Computed values

3R-silver gallium oxide, ε_[11-20] = +2%, uniaxial by PBEsol → volume 12 Å³/atom; vs observed: unstrained AgGaO2 (Pna21): volume 13.59 Å³/atom (293 K, diffraction)
hexagonal tungsten (W) in P6/mmm by r²SCAN+rVV10 → volume 16 Å³/atom; vs observed: W (Im-3m): volume 15.85 Å³/atom (298 K, diffraction)
Ba2SSe in R-3m, -0.8% uniaxial strain along [0001] by PET-OMAD-S+D3(BJ) (machine-learned potential) → volume 32 Å³/atom
trigonal Hf2TiGeC4 in P3m1 by r2SCAN → volume 14 Å³/atom
tetragonal Zn2SnGeP4 in I-4 by PET-OMat-S+D3(BJ) (machine-learned potential) → volume 21 Å³/atom
ZnAlAsO in Pca21 by r2SCAN → volume 16 Å³/atom
L12 TiPd3, ε_[111] = -3%, uniaxial by HSE06 → volume 14 Å³/atom; vs observed: unstrained TiPd3 (Pm-3m): volume 13.94 Å³/atom (diffraction)
orthorhombic BaRhSi3 in Fmm2 by r2SCAN → volume 19 Å³/atom
CuAu3Sn4Sb4 in P-43m by r2SCAN → volume 25 Å³/atom
rhombohedral CuVN2 in R-3m by PBEsol → volume 9 Å³/atom
tetragonal Hf3TaPd2 in P4mm by PBEsol → volume 18 Å³/atom
triclinic MgZnSi2Sb3P in P1, ε_[001] = -0.8%, uniaxial by r2SCAN → volume 26 Å³/atom